[TM] O8 P1 V1 Y2 (space group I-4m2, #119), substitutional Ge impurity at the P site, 1 of 4 replaced: net spin moment of the cell = 1 μB, largest spin moment on one atom = 0.132 μB
[HSE06 hybrid DFT] O3 Sb1 Sm3 (space group C2/m, #12): calculated band gap = 0.00 eV
[SevenNet-l3i5+D3(BJ) (machine-learned potential)] Ge1 O4 Zr1 (space group I41/amd, #141): volume = 12.0 Å³/atom; vs expt.: Ge1 O4 Zr1 (I41/a): volume = 10.41 Å³/atom (diffraction)
[DFT (PBEsol)] Mo1 Ni1 Ru1 W1 (space group Pmm2, #25), substitutional Ti impurity at the Mo site, 1 of 8 replaced: density of states within about 0.4 eV of the Fermi level = 0.956 states/eV per atom
[DFT (PBEsol)] Al5 Co4 Pt1 (space group P4/mmm, #123), neutral Co vacancy (site 2 of 2), cell size N_atoms = 40: density of states within about 0.4 eV of the Fermi level = 0.435 states/eV per atom
[HSE03] (001) Ba1 Ca1 Sn1 surface (space group Pnma, #62), 19.1 Å slab (remark: doubtful: it includes the strain energy of another functional's geometry): surface energy = 0.56 J/m2
[N12] NiSbTe (space group P213) (remark: doubtful: it includes the strain energy of another functional's geometry): energy of formation = -0.28 eV/atom
[BEEF-vdW] Bi1 Sc2 Te1 (space group R-3m, #166): bulk modulus = 54 GPa
[LC-ωPBE] As1 Ba2 Ga1 Sn1 (space group P-1, #2) (remark: doubtful): calculated widest gap near the Fermi level = 4.463 eV, calculated gap between filled and empty levels = 4.463 eV
[DFT (PBEsol)] InGaAl2N4 (space group Amm2), neutral In-on-Ga antisite, 32-atom cell, from the pure elements: defect formation energy = 1.15 eV
[r²SCAN-L] N2 Se1 Ti2 (space group C2/m, #12): density of states within about 0.4 eV of the Fermi level = 0.149 states/eV per atom
[DFT (PBEsol)] (010) Fe1 Ge1 Nb1 surface (space group Pnma, #62), 7.6 Å slab: work function = 4.61 eV
[HSE06 hybrid DFT] Ge2 Sc1 (space group Cmcm, #63), substitutional As impurity at the Ge site (next to 2 Ge and 6 Sc), 1 of 36 replaced: substitution energy = -0.64 eV
[DFT (PBEsol)] CdHgTe2 (space group P3m1), Bi substituting for Te (site 4 of 6), 1 in 24: substitution energy = 1.09 eV
[r2SCAN meta-GGA] Au1 Mg2 Rh1 (space group Fm-3m, #225), neutral Au vacancy, cell size N_atoms = 32: mean outward shift of the defect site's first shell of neighbours = -0.103 Å, largest shift of a host atom = 0.103 Å
[OFR2] S1 Sc5 Se4 Si1 (space group C2/m, #12): density of states within about 0.4 eV of the Fermi level = 0.250 states/eV per atom
[DFT (PBEsol)] Ag1 Ba1 Te3 Y1 (space group Cmcm, #63), substitutional Cs impurity at the Ba site, 1 of 6 replaced: substitution energy = 2.09 eV
[HSE06 hybrid DFT] Mg1 S1 Se2 Zn2 (space group Cm, #8): onset of strong absorption (10 per μm) = 4.316 eV, reflectance at 589 nm = 15.94 %, refractive index at 589 nm = 2.329, extinction coefficient at 589 nm = 0.000, refractive index at 193 nm = 3.087, extinction coefficient at 193 nm = 1.692
[PET-OMAD-S (machine-learned potential)] (100) Cu1 Ge2 Pd1 Sr1 surface (space group I-4m2, #119), 6.5 Å slab: surface energy = 0.98 J/m2
[MS1] Hf3 Se10 Zr2, neutral Se vacancy (site 3 of 5) in a sheet, cell size N_atoms = 30: work function = 4.74 eV
[r2SCAN meta-GGA] Cd1 Hg2 S4 Zn1 (space group P3m1, #156), substitutional Ga impurity at the Cd site, 1 of 4 replaced: lattice constant a = 4.068 Å, lattice constant c = 13.47 Å, mean distance from the doped site to its 4 nearest neighbours = 2.332 Å, change in volume per atom = -0.202 %
[EV93] W2CoPt (space group I4/mmm), (100) surface, 9.4 Å film: work function = 3.96 eV
[r2SCAN meta-GGA] (010) Al1 In2 surface (space group Fddd, #70), 9.7 Å slab: work function = 4.07 eV
[DFT (PBEsol)] La1 O1 Sn1 (space group P4/nmm, #129), substitutional N impurity at the O site, 1 of 8 replaced (remark: doubtful): density of states within about 0.4 eV of the Fermi level = 0.313 states/eV per atom
[HSE06 hybrid DFT] In5 Sb3 Sn1 Te1 (space group P1, #1): calculated band gap = 0.22 eV
[DFT-LDA] Mg2La3Ag (space group P4/mmm), (110) surface, 11.0 Å film: density of states within about 0.2 eV of the Fermi level = 1.225 states/eV per atom
[HSE06 hybrid DFT] Cd3ZnS4 (space group Pm), neutral Cd vacancy (site 2 of 6), 32-atom cell, from the pure elements (remark: doubtful: it includes the strain energy of another functional's geometry): defect formation energy = 4.92 eV
[r2SCAN meta-GGA] H6 Ir1 Mg1 Na1 (space group F-43m, #216), substitutional Sn impurity at the Ir site, 1 of 4 replaced: substitution energy = 6.78 eV
[r²SCAN+rVV10] (11-20) Mg2 Ni1 O3 surface (space group P-3m1, #164), 4.5 Å slab: largest spin moment on one atom = 1.252 μB
[DFT (PBEsol)] Co5Ni2 (space group C2/m): longitudinal speed of sound in a polycrystal = 6.524 km/s, transverse speed of sound in a polycrystal = 3.573 km/s, elastic Debye temperature = 543.4 K
[r2SCAN meta-GGA] Nb2 Pd1 (space group I4/mcm, #140): lattice constant a = 6.372 Å, lattice constant c = 5.152 Å, density = 9.279 g/cm³, mean distance to the nearest neighbour = 2.664 Å, shortest distance between two atoms = 2.576 Å
[PET-OMat-S (machine-learned potential)] Co1 Sn8 (space group P-62m, #189): volume = 25.9 Å³/atom